First-principles data

Within BEEF-vdW, a neutral Cu vacancy in Hf4CuZn (P4/mcc) (24-atom cell) is found to have a mean density of states in a window of roughly ±0.4 eV centred on E_F of 1.063 states/eV per atom.
V3S4 (P63/m, #176) was studied in PBEsol, where its mean density of states in a window of roughly ±0.4 eV centred on E_F equals 0.565 states/eV per atom.
TaPd3 (P21/m, #11) was studied in rMS-RPBEl, where its mean density of states in a window of roughly ±0.4 eV centred on E_F equals 0.422 states/eV per atom.
Within optB86b-vdW, In substituting for Pt (next to 6 Se) in Sn2Pt2S3Se5 (P3m1) (1 in 6) is found to have a mean density of states in a window of roughly ±0.4 eV centred on E_F of 0.246 states/eV per atom.
Bi_Pb (8-fold site) in Th5Pb4 (P63/mcm, #193) (1 of 16 replaced) was studied in HSE06, where its mean density of states in a window of roughly ±0.4 eV centred on E_F equals 0.573 states/eV per atom.
Sn_Si in ZrFe10Si2 (C2/m, #12) (1 of 4 replaced) was studied in HSE06, where its mean density of states in a window of roughly ±0.4 eV centred on E_F equals 0.369 states/eV per atom, its spin polarization around the Fermi energy equals -21.88 %, its total magnetic moment per cell equals 51.23 μB and its highest spin magnetic moment among all atomic sites equals 3.070 μB.
Au_Ir in Ca4Ir (Pm-3m, #221) (1 of 8 replaced) was studied in PBEsol, where its mean density of states in a window of roughly ±0.4 eV centred on E_F equals 0.661 states/eV per atom.
Within PBEsol, V_Zr^{0} in Hf2Zr2N3 (P-1, #2) (periodic cell with 28 atoms) is found to have a mean density of states in a window of roughly ±0.4 eV centred on E_F of 0.337 states/eV per atom.
Within LDA, Br_N in WC-type MoN (12.5% Br doping) is found to have a mean density of states in a window of roughly ±0.4 eV centred on E_F of 0.420 states/eV per atom.
Within PBEsol, Hf4IrAs (P4/mcc, #124) is found to have a mean density of states in a window of roughly ±0.4 eV centred on E_F of 0.829 states/eV per atom.
Within HISS, Ni_Cu^{0} in Ti2Ni3Cu3 (R32, #155) (periodic cell with 32 atoms) is found to have a mean density of states in a window of roughly ±0.4 eV centred on E_F of 0.336 states/eV per atom.
Within r2SCAN, Sc4Ni6SnGe3 (Pm, #6) is found to have a mean density of states in a window of roughly ±0.4 eV centred on E_F of 0.623 states/eV per atom and a ΔE_mix vs. R3m Sc2Ni3Sn2 and R3m Sc2Ni3Ge2 of 11.15 meV atom⁻¹.
Ga8Al2N4As3P3 (Pm, #6) was studied in mBEEF, where its mean density of states in a window of roughly ±0.4 eV centred on E_F equals 0.070 states/eV per atom.
Within r²SCAN+D3(BJ), CaCu2Ga3 (P6/mmm, #191) is found to have a mean density of states in a window of roughly ±0.4 eV centred on E_F of 0.242 states/eV per atom.
Within v2-sregTM, Sb_Sn in AgSn2Bi (P21/m, #11) (1 of 12 replaced) is found to have a mean density of states in a window of roughly ±0.4 eV centred on E_F of 0.454 states/eV per atom.
Within r2SCAN, Sc4RhPd3 (P4/mmm) is found to have a mean density of states in a window of roughly ±0.4 eV centred on E_F of 0.615 states/eV per atom.
V_C^{0} in Ta4C2SiGe (P-6m2, #187) (periodic cell with 32 atoms) was studied in r2SCAN, where its mean density of states in a window of roughly ±0.4 eV centred on E_F equals 0.384 states/eV per atom.
Within HSE06, Sn_Ga (site 2 of 2) in MgScIr4Ga2 (P4/mmm, #123) (25% Sn doping) is found to have a mean density of states in a window of roughly ±0.4 eV centred on E_F of 0.106 states/eV per atom.
Within r2SCAN, N_C (site 6 of 6) in GeSi3C3Sn (P1, #1) (1 of 12 replaced) is found to have a mean density of states in a window of roughly ±0.4 eV centred on E_F of 0.142 states/eV per atom.
MgCr5Se8 (I-4m2) was studied in PBEsol, where its mean density of states in a window of roughly ±0.4 eV centred on E_F equals 0.306 states/eV per atom, its spin polarization around the Fermi energy equals 98.02 % and its highest spin magnetic moment among all atomic sites equals 3.478 μB.
Within r2SCAN, Mn3ZnC (Pm-3m, #221) is found to have a mean density of states in a window of roughly ±0.4 eV centred on E_F of 0.400 states/eV per atom, a spin polarization around the Fermi energy of -10.71 % and a highest spin magnetic moment among all atomic sites of 3.208 μB. When it is measured, the ordered moment is 1.3 μB (powder, for Mn, 295 K, neutron diffraction).
Within r²SCAN+SOC, Y4PtGa12 (Im-3m) is found to have a mean density of states in a window of roughly ±0.4 eV centred on E_F of 0.227 states/eV per atom.
Within r2SCAN, CrCuAl2 (P4/mmm, #123) is found to have a mean density of states in a window of roughly ±0.4 eV centred on E_F of 0.461 states/eV per atom, a spin polarization around the Fermi energy of 15.62 % and a highest spin magnetic moment among all atomic sites of 2.686 μB.
Li_Pd in Mg3PtPd2 (P4/mmm, #123) (5.56% Li doping) was studied in PBEsol, where its mean density of states in a window of roughly ±0.4 eV centred on E_F equals 0.267 states/eV per atom.